Computed values

We ran PW91 on ZrPtGe2 (Pmn21) and found that its calculated E_gap is 0.0 eV.

We ran DFT (PBE) on the (001) face of MnCu5 (P2/m) (film 12.7 angstroms in thickness) and found that its work function is 4.6 eV.

When Sr2TiNbO6 (I4/m) is calculated with AM05, the DOS within ~0.4 eV of EF is 0.207 states/eV per atom.

When YBiSe2 (P4/mmm) is calculated with DFT (LDA) (remark: doubtful: it includes the strain energy of another functional's geometry), the mixing enthalpy with respect to Fm-3m BiSe and Fm-3m YSe is 120.0 meV per atom.

When a sheet of InGaSe2 (C2/m) (2 layers) is calculated with HSE06@PBE, the EA is 3.9 eV.

We ran DFT (r2SCAN) on Ga4PN3 (P3m1) (remark: doubtful: it includes the strain energy of another functional's geometry) and found that its E_form is -0.4 eV atom⁻¹.

When substitutional N on the O site (next to 2 Al and 2 Y) in yttrium monoaluminate (R32) (8.33% N substitution) is calculated with DFT (PBEsol), the calculated maximum bandgap in the neighbourhood of the Fermi energy is 2.842 eV and the calculated ε(lowest unoccupied) − ε(highest occupied) is 0.490 eV.

When a neutral Te monovacancy in rocksalt lead monotelluride (Fm-3m) (32-atom cell, Pb-rich growth conditions) is calculated with MACE-MPA-0 (machine-learned potential), the formation energy E_f is 0.8 eV.

We ran DFT (PBEsol) on substitutional Co on the Ru site in TiNbRu2 (P4/mmm) (sublattice concentration 1/16) and found that its substitution energy is 0.4 eV.

When Sb2SSeI2 (Pmc2_1) is calculated with PBE+D3(BJ), the lattice constant a is 4.081 Å, the b-axis lattice constant is 10.26 Å, the unit-cell parameter c is 8.550 Å, the crystal density is 5.646 g/cm³, the avg. NN distance rNN is 2.765 Å and the mean interlayer distance is 10.26 Å.

When substitutional Al on the Si site (site 1 of 2) in SnGeSi2O8 (Pm) (25% Al substitution) is calculated with hybrid DFT (HSE06) (remark: doubtful), the net magnetic moment of the simulation cell (spin only) is 0.500 μ_B and the maximum local spin moment is 0.146 μ_B.

When the (001) face of rutile-type calcium dibromide (film 11.0 angstroms in thickness) is calculated with DFT (r2SCAN), the EA is 1.7 eV.

We ran DFT (r2SCAN) on Cu3SbSe4 (Fmm2) and found that its mean atomic volume is 23 Å³/atom. As measured, Cu3SbSe4 (I-42m) has a volume of 22.59 Å³/atom (diffraction).

When an atomically thin sheet of CdCl2-type cobaltous chloride (R-3m) (thickness 1 layer) is calculated with hybrid DFT (HSE06) (remark: doubtful: the differences between the cells may be largely numerical noise or rounding), the calculated E_gap is 4.0 eV. Measurements on CoCl2 (R-3m) find a band gap of 3.9 eV (film, 1 layer, scanning tunnelling spectroscopy at low temperature).

We ran LAK on PtPd2NiSi3Ge (Pm) (remark: doubtful: it includes the strain energy of another functional's geometry) and found that its mixing enthalpy with respect to Pm PtPd2NiGe4 and Pm PtPd2NiSi4 is 0.386 meV per atom.

We ran PBE+D3(BJ) on WMo2VS6O2 (Cm) and found that its avg. distance from S to its 3 NNs is 2.386 Å and its avg. distance from O to its 3 NNs is 2.027 Å.